DFT results

Cu2PbPAs in P4mm, at 2 GPa | DFT-PBE | cell volume per atom: 20.7 Å³/atom
PbTe in P63/mmc, -3% biaxial strain in the (0001) plane | GFN1-xTB (tight binding) | cell volume per atom: 29.4 Å³/atom; vs lab value: unstrained PbTe (Fm-3m): volume 33.36 Å³/atom (120 K, diffraction)
Sr2IrO2S2 in Imm2 | DFT-PBE | cell volume per atom: 18.8 Å³/atom
fcc Cu | DFT (r2SCAN) | cell volume per atom: 11.5 Å³/atom; vs lab value: volume 11.83 Å³/atom (diffraction)
Pb2FeTaO6 in Pmm2 | DFT-PBE (remark: not the ground state) | cell volume per atom: 13.4 Å³/atom
In2Ga2As3Sb in Pm, +2% (001) biaxial strain | PBEsol+D3(BJ) | cell volume per atom: 26.6 Å³/atom
PtAg2 in Fm-3m | DFT (r2SCAN) | cell volume per atom: 20.0 Å³/atom
face-centered cubic Ta | DFT-PBE | cell volume per atom: 18.8 Å³/atom; vs lab value: Ta (P-421m): volume 18.41 Å³/atom (diffraction)